First-principles data

Formula, Symmetry, System, Theory, Remark, Result, measured
Sc3NbO, No. 221, -, DFT-PBEsol, -, resistivity ρ at 300 K 56.3 μΩ cm, -
AlAsSiS, No. 156, -, MACE-MPA-0+D3(BJ) (machine-learned potential), -, arithmetic mean of the Voigt and Reuss shear moduli 19.03 GPa; polycrystalline Young's modulus (Hill) 49.00 GPa; second-order elastic constant C11 122.3 GPa; second-order elastic constant C12 41.14 GPa; second-order elastic constant C13 15.37 GPa; second-order elastic constant C33 33.79 GPa, -
W2Re2S7Se, No. 156, -, rVV10, -, heat of formation -0.58 eV/atom, -
PtPdSn, No. 12, -, PET-OMat-S (machine-learned potential), -, arithmetic mean of the Voigt and Reuss shear moduli 36.72 GPa; polycrystalline Young's modulus (Hill) 100.9 GPa; Hill-averaged Poisson ratio 0.374; longitudinal wave speed c_L in a polycrystal 3.709 km/s; transverse sound velocity v_t of the polycrystalline aggregate 1.666 km/s; Debye temperature from elastic constants 215.2 K, -
ZrAuGa, F-43m, -0.75% uniaxial strain along [001], r2SCAN+rVV10, -, energy difference ΔE with respect to the unstrained lattice 0.382 meV atom⁻¹; stress along the uniaxial loading direction (positive for tension) -0.795 GPa, -
RaAl2Br6, No. 146, -, SOGGA, doubtful: it includes the strain energy of another functional's geometry, heat of formation -1.41 eV/atom, -
RbBrF2, R-3m, -, HISS, -, second-order elastic constant C44 -0.22 GPa, -
Mg4SSe3, Pm-3m, -0.8% uniaxial strain along [110], DFT (LDA), -, calculated band-gap energy 1.74 eV, -
ZnTiF6, No. 12, -, DFT-PBEsol, -, average electronic part of the relative permittivity 2.571; directionally averaged long-wavelength refractive index 1.603; lowest zone-center optical phonon frequency (negative if imaginary) -27.57 cm⁻¹, -
CsBaBr3, Pnma, -, r2SCAN+rVV10+SOC, -, directional harmonic mean hole mass ⟨1/m_h*⟩⁻¹ 1.501 mₑ, -
AgInSn2, No. 123, sheared by +4.5% between the [100] and [001] axes, AM05, -, density of states N(E) averaged over approximately E_F ± 0.2 eV 0.381 states/eV per atom; average v_F 9.529 10⁵ m/s; shear component of the stress tensor 0.368 GPa, -
epsilon-InSe, No. 187, -, rVV10, -, lowest zone-center optical phonon frequency (negative if imaginary) 19.02 cm⁻¹, -
Mn3Co4Ru2Bi3, No. 44, -, hybrid DFT (HSE06), -, heat of formation 0.02 eV/atom, -
CaLaRu2Sn2, No. 99, -, MACE-MPA-0 (machine-learned potential), -, volume per atom 25.0 Å³/atom, -
Ti2NbRh3, No. 123, -, hybrid DFT (HSE06), -, heat of formation -0.81 eV/atom, -
LiTiRuSb, F-43m, -, DFT (LDA), -, volume per atom 14.5 Å³/atom, -
ScGe2SbTe5, Cm, -, DFT (r2SCAN), -, volume per atom 30.8 Å³/atom, -
ordered Rb1.5K0.5S, No. 115, -, SevenNet-l3i5+D3(BJ) (machine-learned potential), -, volume per atom 37.2 Å³/atom, -
ordered Sn0.125Si0.875, No. 156, ε_biax = +1.2% in the (0001) plane, DFT-PBEsol, -, volume per atom 22.0 Å³/atom, -
chalcopyrite CdSiP2, -, +0.5% [100] uniaxial strain, DD-PBE0, -, calculated band-gap energy 1.88 eV, unstrained CdSiP2 (I-42d): band gap = 2.2 eV
CH, P-3m1, -, r2SCAN+rVV10, -, density 1.712 g/cm^3; average nearest-neighbor distance 1.107 Å; lattice parameter a 2.526 Å; length of lattice vector c 4.569 Å; avg. 1NN shell distance (C site) 1.107 Å, -
Ni2GeO4, No. 227, under 16 GPa, r2SCAN+rVV10, -, magnetic moment per atom 0.57 μB per atom, -
ordered Mg0.5Cd0.5Te, No. 123, -, hybrid DFT (HSE06), without LO-TO splitting, highest phonon wavenumber at q = 0 (without LO–TO splitting) 137 cm⁻¹, -
Mg2Sn2Se3Te, No. 8, ε_biax = -3% in the (100) plane, DFT (r2SCAN), -, lattice parameter a 14.05 Å; unit-cell edge length b 4.013 Å; length of lattice vector c 7.168 Å; density 5.424 g/cm^3; average nearest-neighbor distance 2.819 Å; minimum first-shell distance around Sn 2.918 Å, -
RhAuCu4, No. 216, -, LAK, -, calculated band-gap energy 0.00 eV, -
MoVSe4, No. 187, in the MoVS4 lattice, rVV10, -, density of states N(E) averaged over approximately E_F ± 0.2 eV 0.317 states/eV per atom; spin polarization P close to the Fermi level -22.30 %; largest single-site spin moment (m_max) 0.707 μB, -
Sr2CaTe3, P-3m1, -, DFT-PBEsol, -, directional harmonic mean hole mass ⟨1/m_h*⟩⁻¹ 0.317 mₑ; arithmetic mean of the Voigt and Reuss shear moduli 22.73 GPa; polycrystalline Young's modulus (Hill) 56.63 GPa; second-order elastic constant C11 65.46 GPa; second-order elastic constant C12 19.26 GPa, -
LiAsCO, No. 63, -, rVV10, -, effective mass of electrons 0.88 mₑ, -
Al2GeS, No. 122, -1.5% biaxial (110) strain at constant perpendicular cell length, SevenNet-l3i5 (machine-learned potential), -, energy difference ΔE with respect to the unstrained lattice 4.677 meV atom⁻¹; mean in-plane normal stress in the tension-positive convention -2.224 GPa, -
ScAgS2, P-3m1, -, hybrid DFT (HSE06), -, calculated band-gap energy 1.93 eV, -
CuCNS, P63mc, -1% biaxial strain in the (10-10) plane, SCAN0, -, calculated band-gap energy 4.13 eV, unstrained CuCNS (P63mc): band gap = 3.6 eV
BaMgBiF, No. 129, ε_biax = -2% in the (001) plane, hybrid DFT (HSE06), -, calculated band-gap energy 1.54 eV, "unstrained BaMgBiF (LaOAgS-type (1111) tetragonal, P4/nmm): band gap = 0.9 eV (powder, diffuse reflectance)"